zirconium silicate (ZrSiO4) (P321) / DFT-LDA / cell volume per atom: 20.0 Å³ per atom [experimental value: ZrSiO4 (I41/amd): volume 10.90 Å³/atom (diffraction)]
V2O5 (C2/m) / PBE+U (remark: doubtful: it relaxed to a cell whose proportions differ from the given one's by over 8%) / cell volume per atom: 13.8 Å³ per atom [experimental value: volume 12.42 Å³/atom (diffraction)]
Sn2MoS2Se4 (P-3m1), 3 GPa / rev-vdW-DF2 / cell volume per atom: 21.5 Å³ per atom
orthorhombic magnesium germanium nitride (Pna21), biaxially strained by +2% in the (100) plane / DFT-LDA / cell volume per atom: 11.8 Å³ per atom